Calculated properties

* Sr2AlNbO6 in Fm-3m, +3% biaxial strain in the (001) plane, other dimensions held: M06-2X theoretical band gap 7.77 eV
* MnCo2Ge in Fm-3m: PBEsol+DMFT theoretical band gap 0.00 eV; vs measured: band gap = 0 eV (L21 Heusler, metallic, no gap)
* cubic Al2Ni in Fm-3m, No. 225: r²SCAN theoretical band gap 0.00 eV
* tetragonal MnNb4 in I4/m, No. 87, with the lattice vectors of V4Mn: BEEF-vdW theoretical band gap 0.00 eV
* hexagonal SnGa5Ba5 in P-6m2, No. 187, under biaxial strain of +3.6% in the (0001) plane: HSE06 theoretical band gap 0.00 eV
* monoclinic InAl5NP3As2 in Pm, No. 6: SCAN0 theoretical band gap 1.50 eV
* tetragonal WAg4O5 in I4/m, No. 87, under biaxial strain of +1% in the (001) plane: PBEsol theoretical band gap 0.00 eV
* tetragonal Au2Ag5 in I4/mmm, No. 139, +2% biaxial strain in (100), no Poisson relaxation: HSE06 theoretical band gap 0.00 eV
* hexagonal WC in P-6m2, No. 187, +2.4% uniaxial strain parallel to [1-100]: r2SCAN+SOC theoretical band gap 0.00 eV; vs measured: unstrained WC (P-6m2): band gap = 0 eV (a metal, no gap)
* triclinic C14H14B2N2O12Pt in P-1, No. 2, at 4.5 gigapascals: r²SCAN theoretical band gap 1.48 eV
* tetragonal Bi2Sr5OTe in P4/mmm, No. 123, with the lattice vectors of Sr5Bi2OSe: DSH theoretical band gap 1.35 eV
* hexagonal ScNaAsH in P6_3mc, No. 186, with the lattice vectors of NaAlAsH: HSE06 theoretical band gap 2.47 eV
* CaCdCu4O6 in Pmm2, +1% biaxial strain in the (001) plane: vdW-DF-cx theoretical band gap 0.00 eV
* hexagonal CdTlZr4C2 in P-6m2, No. 187: LDA theoretical band gap 0.00 eV
* BaVI4 in P2/m, spins up-up-down: LDA+U theoretical band gap 2.16 eV
* ZnNbVO6 in Cm, +2% uniaxial strain along [100], other dimensions held: rSCAN theoretical band gap 2.78 eV
* cubic SnTiPb2O6 in Fm-3m, No. 225: r²SCAN theoretical band gap 3.11 eV
* monoclinic C2H4N2NiS4 in P2_1/c, No. 14: HSE06 theoretical band gap 3.18 eV
* triclinic C11H15AuCl2N2O2 in P1, No. 1: GW (G0W0@r2SCAN) theoretical band gap 4.01 eV
* tetragonal Ti4HfC4P in I4/mmm, No. 139, with the lattice vectors of HfZr4C4P: SCAN+rVV10 theoretical band gap 0.00 eV
* NaBaCdSb in F-43m: DD-RSH-CAM theoretical band gap 0.68 eV
* CsCdAlP2 in C2/m: PBEsol theoretical band gap 1.02 eV
* orthorhombic NbNa3S2Se2 in Cmm2, No. 35, with the lattice vectors of Ag3NbS2Se2: RS-DDH theoretical band gap 3.96 eV
* monoclinic ordered HfSSe0.5Te0.5 in Pm, No. 6, Pm ordering, 60% unlike pairs: B1WC (remark: doubtful: a label or description may not fit the structure that was computed) theoretical band gap 0.69 eV
* HgPbSe2 in P-4m2, on the lattice of HgPbS2: PBEsol theoretical band gap 0.00 eV
* tetragonal VRb2SeCl5 in I4mm, No. 107: r2SCANh theoretical band gap 1.71 eV
* tetragonal CuPt12Re3 in P4/mmm, No. 123: PBEsol theoretical band gap 0.00 eV
* monoclinic VMgO2 in C2/m, No. 12: Hartree-Fock theoretical band gap 13.86 eV
* rhombohedral CdLaGeI in R-3m, No. 166: optB88-vdW theoretical band gap 0.77 eV
* simple hexagonal Ge: LDA (VWN) theoretical band gap 0.00 eV
* RbYO2 in R-3m: optB88-vdW theoretical band gap 3.58 eV
* tetragonal HgF in I4/mmm, No. 139: GW (G0W0@HSE06) theoretical band gap 3.84 eV